First-principles data

Compound & Space group & System & experiment & Theory & Remark & Result \\
\hline
Heusler AlHfRu$_{2}$ & - & (110) surface plane & - & DFT-r2SCAN & - & vacuum work function 4.47 eV \\
TiNb2S6 & P-3m1 & - & - & DFT (LDA) & - & formation energy -1.24 eV/atom \\
famatinite-type Ga$_{3}$InN$_{4}$ & - & - & Ga3InN4 (alloy, P63mc): band gap = 2.55 eV (film, 105 nm, 295 K, optical transmission) & DFT-HSE06 & - & calculated smallest direct band-gap energy E$_{g}$,dir 2.14 eV; bandgap calculated with spin–orbit coupling (SOC) 2.13 eV \\
epsilon-Ti2N & P42/mnm & - & density = 4.91 g/cm³ (X-ray density) & DFT-r2SCAN & - & D$_{calc}$ 4.95 g cm⁻³; E$_{coh}$ 6.18 eV/atom; density of states at the Fermi level 0.454 per eV per atom \\
ZnBe3Te4 & I-42m & - & - & DFT-HSE06 & - & calculated band-gap energy 2.75 eV \\
Ir$_{2}$SbAsS$_{2}$ & R3 & - & - & the study of doping limits (r2SCAN+rVV10, against HSE06's band edges) & - & Fermi-level limit for hole doping, measured upward from the top of the valence band 0.15 eV; n-type dopability limit below the conduction-band minimum (CBM) -0.12 eV; max(n-type doping limit below CBM, p-type doping limit above VBM) 0.15 eV \\
TcW$_{7}$Lu$_{15}$PbO$_{48}$ & P1 & - & - & r2SCANh & - & calculated band-gap energy 1.84 eV \\
SnZn$_{3}$Cu$_{2}$Ni$_{2}$ & P6$_{3}$/mmc & (0001) surface plane & - & DFT-r2SCAN & on (0001), next to Ni & r2SCAN H$_{2}$* dissociation barrier 0.19 eV; transition-state energy E$_{TS}$ for dissociative adsorption of H$_{2}$ (r²SCAN) -0.19 eV \\
Hf$_{6}$N & R$\bar{3}$ & (0001) surface plane & - & DFT-r2SCAN & - & vacuum work function 4.47 eV \\
HfSc$_{3}$CsGeN$_{3}$ & Cmcm & - & - & DFT-PBEsol & - & D$_{calc}$ 5.81 g cm⁻³; energy relative to the most stable decomposition products 162 meV atom⁻¹; density of states at the Fermi level 0.39 per eV per atom \\
InReNbTa & P4/nmm & - & - & DFT-r2SCAN & - & net spin moment 0.00 μB per atom \\
In$_{17}$N$_{12}$ & R3m & - & - & r2SCAN+rVV10 & - & net spin moment 0.00 μB per atom \\
CdZnS2 & Pna21 & - & - & DFT-HSE06 & - & calculated smallest direct band-gap energy E$_{g}$,dir 2.73 eV; bandgap calculated with spin–orbit coupling (SOC) 2.71 eV \\
NaNbO3 & R3c & - & NaNbO3 (lueshite, Pbcm): density = 4.575 g/cm³ (X-ray density) & DFT-r2SCAN & - & D$_{calc}$ 4.55 g cm⁻³; energy relative to the most stable decomposition products -51 meV atom⁻¹; E$_{coh}$ 5.95 eV/atom \\
In$_{3}$Tl$_{2}$LiF$_{12}$ & C2 & - & - & r2SCAN+rVV10 & - & average volume per atom 17.7 Å³/atom \\
Ba3Ag(PF6)8 & Amm2 & - & - & HSE06+D3 & the magnetic order is undecided & largest local moment 0.64 Bohr magnetons; saturation magnetic polarisation J$_{s}$ 0.01 T \\
LiB$_{20}$N$_{20}$ & P$\bar{1}$ & - & - & r2SCAN+D4 & - & B$_{0}$ 145 GPa \\
AlZn$_{2}$Zr & P4/mmm & (001) surface plane & - & DFT-r2SCAN & - & surface formation energy 1.72 J/m2 \\
1T-ZrS$_{2}$ & - & - & band gap = 1.7 eV & DD-r2SCANH with spin-orbit coupling & - & calculated band-gap energy 1.95 eV \\
LaLiRb$_{2}$H$_{6}$ & Fm$\bar{3}$m & - & - & r2SCAN+U ΔSCF, scaled to measurement & - & estimated lowest 4f→5d absorption energy of Ce³⁺ 2.10 eV \\
In$_{15}$MnTe$_{7}$Se$_{16}$Br & Cm & - & - & DFT-HSE06 & - & calculated band-gap energy 2.15 eV \\
Hf$_{7}$Mg$_{4}$N$_{12}$ & C2 & (26$\bar{1}$) surface plane & - & DFT-r2SCAN & - & surface formation energy 1.35 J/m2 \\
RhCoMnSb & F$\bar{4}$3m & neutral V$_{Co}$ center & - & DFT-r2SCAN & - & ΔM$_{tot}$ per vacancy -2.99 Bohr magnetons \\
BiTh$_{2}$SrSb$_{2}$ & P$\bar{3}$m1 & - & - & r2SCAN+rVV10 & - & shear modulus μ 32 GPa; Young's modulus of elasticity 82 GPa \\